compound & space group & system & theory & remark & result & measured \\
\hline
Ga$_5$AlPAs$_5$ & Pm, monoclinic & - & DFT (LDA) & doubtful: it includes the strain energy of another functional's geometry & formation energy from the elements -0.34 eV per atom & - \\
t-Te & - & -1.5% (10$\bar{1}$0) biaxial strain & DFT-PBEsol & without LO-TO splitting & ω$_{max}$(Γ) 136 cm^-1 & unstrained Te (hexagonal (trigonal) tellurium, P3121): highest zone-centre phonon = 141.1 cm⁻¹ (Raman) \\